Simulation summary

Task: estimate the r2SCAN+rVV10 result for Y5Ge3C in P63/mcm.
Answer: atomic volume 22 Å³/atom

Task: estimate the r²SCAN result for Ca2Cu3Ge5 in Ibam.
Answer: total magnetic moment per atom 0.0 Bohr magnetons per atom

Task: estimate the r²SCAN result for Pd15InB8 in Cm.
Answer: mass per unit volume 9.58 g/cm3, signed distance to the hull of all other phases (positive above) 88 meV per atom, E_coh 4.95 eV per atom and density of states at the Fermi energy 0.21 per eV per atom

Q: What does r2SCAN+rVV10 give for the (110) facet of Li2HgSiSe4 in Pmn21?
A: The surface energy σ is 0.3 J/m2.

Q: What does optB86b-vdW give for Si2Te in Pmmn?
A: The atomic volume is 25 Å³/atom.

Q: What does HSE06 give for MgTeO4 in P21/c?
A: The E_f is -1.6 eV per atom.

Task: estimate the r²SCAN result for the (015) facet of Ba3Pt4Bi4 in Immm.
Answer: surface energy σ 0.6 J/m2

Task: estimate the r²SCAN result for the (30-2) surface of Hf2Ti3Ge4 in P21/c.
Answer: surface energy σ 2.0 J/m2

Task: estimate the r²SCAN result for the (11-23) facet of Nb3O in R-3c.
Answer: workfunction 4.1 eV

Q: What does r²SCAN give for the (10-1) facet of barium metasilicate in C2/c?
A: The χ (semilocal DFT) is 1.39 eV and the ionization energy (IE) calculated with a semilocal XC functional is 6.59 eV.

Task: estimate the r2SCAN, against HSE06's band edges result for a missing oxygen atom (VO) in magnesium dimolybdate in P21/c.
Answer: depth of the V_O donor level below the conduction band edge 0.98 eV and trap depth of the deepest defect level, relative to the nearest band edge 2.48 eV

Q: What does HSE06 give for SrLa2Sc2O7 in I4/mmm?
A: The E_f is -3.5 eV per atom.

Q: What does r2SCAN+rVV10 give for γ-indium sulfide in P-3m1?
A: The elastic shear modulus is 21 GPa and the Young's modulus E is 54 GPa.

Q: What does HSE06 give for Ba2ErBiO6 in C2/m (remark: 4f levels left out)?
A: The computed VBM–CBM gap is 3.8 eV.

Q: What does r²SCAN give for Nb2CS MAX phase in P63/mmc?
A: The elastic shear modulus is 99 GPa and the Young's modulus E is 254 GPa.

Q: What does r2SCAN+rVV10 give for the (310) facet of NaInTe2 in I4/mcm?
A: The surface energy σ is 0.4 J/m2.

Q: What does r2SCAN+D4 give for AsSe2 in C2?
A: The mass per unit volume is 4.78 g/cm3 and the signed distance to the hull of all other phases (positive above) is 15 meV per atom.

Q: What does r²SCAN give for Zr9C4O2 in P-3c1?
A: The atomic volume is 15 Å³/atom.

When LiF (Fm-3m) is measured, the volume is 8.17 Å³/atom (diffraction).
Q: What does r²SCAN give for rock-salt lithium fluoride (spin-restricted)?
A: The atomic volume is 8 Å³/atom.

Task: estimate the r2SCAN+rVV10 result for the (201) facet of ordered Sc4.5In1.5N in P4/mmm.
Answer: surface energy σ 1.7 J/m2

Task: estimate the HSE06 result for Ba(BF4)F in Pmn21.
Answer: computed smallest valence-to-conduction band separation at the same k-point 10.05 eV

Q: What does r2SCAN+rVV10 give for the (211) surface of cubic SrTiO3 in Pm-3m?
A: The surface energy σ is 1.5 J/m2.

Q: What does r²SCAN give for FeTa3S6 in P6322?
A: The mass per unit volume is 7.40 g/cm3, the signed distance to the hull of all other phases (positive above) is -11 meV per atom, the E_coh is 5.79 eV per atom and the density of states at the Fermi energy is 0.34 per eV per atom.

Q: What does r2SCAN+rVV10 give for TeSe in P1?
A: The B0 is 23 GPa.

Task: estimate the r2SCAN+rVV10 result for ordered BeTe0.5Se0.5 in P-4m2.
Answer: E_f -0.7 eV per atom

Task: estimate the the study of adsorption in the RPA (on RPBE's orbitals and structures) result for the (010) facet of SrPd in Cmcm (sites: 2).
Answer: E(top) − E(best other site) for H in the RPA -0.42 eV and ΔE_RPA(top − best non-top site) for CO 0.07 eV

Q: What does RPBE give for the (010) surface of Pd4Ge in P-1?
A: The surface energy σ is 1.0 J/m2.

Q: What does r2SCAN+rVV10 give for InAsTe3 in R3m?
A: The E_f is -0.2 eV per atom.

Q: What does r²SCAN give for the (112) facet of Gd2Ni2Zn in Immm?
A: The workfunction is 3.3 eV.

Task: estimate the r2SCAN+U result for Mn(BF4)F in C2/c.
Answer: atomic volume 13 Å³/atom

Q: What does HSE06 with spin-orbit coupling give for BiTeS in C2/m?
A: The computed VBM–CBM gap is 0.0 eV.

Q: What does r2SCAN+rVV10 give for ordered ZnSe0.25S0.75 in P-43m?
A: The B0 is 78 GPa.